How well do first-principles methods describe δ′-Ti2N?

Lattice constant c
- calculated, DFT-PBE: 8.873 Å
- calculated, DFT (LDA): 8.706 Å
- calculated, DFT-r2SCAN: 8.853 Å
- calculated, DFT-PBEsol: 8.775 Å
- lab: 8.787 Å (δ')
- lab: 8.786 Å (powder neutron diffraction)
- lab: 8.805 Å (α, tetragonal)

Lattice constant a
- calculated, DFT-r2SCAN: 4.129 Å
- calculated, DFT-PBEsol: 4.107 Å
- calculated, DFT (LDA): 4.077 Å
- calculated, DFT-PBE: 4.148 Å
- lab: 4.226 Å (tetragonal ordered, annealed at 800 K)
- lab: 4.149 Å (δ)

Volume
- calculated, PET-MAD-S 1.6 (machine-learned potential): 12.56 Å³/atom
- calculated, PET-OMAD-S (machine-learned potential): 12.33 Å³/atom
- calculated, revTPSS: 12.52 Å³/atom
- calculated, MS-PBEl: 12.71 Å³/atom
- calculated, SevenNet-0 (machine-learned potential): 12.72 Å³/atom
- calculated, DFT (LDA): 12.05 Å³/atom
- calculated, DFT-PBEsol: 12.33 Å³/atom
- calculated, OFR2: 12.46 Å³/atom
- calculated, SOGGA11: 12.9 Å³/atom
- calculated, AM05: 12.32 Å³/atom
- calculated, HSE12s: 12.27 Å³/atom
- calculated, DFT-HSE06: 12.37 Å³/atom
- calculated, DFT-r2SCAN: 12.58 Å³/atom
- calculated, DFT-PBE: 12.73 Å³/atom
- lab: 12.58 Å³/atom (diffraction)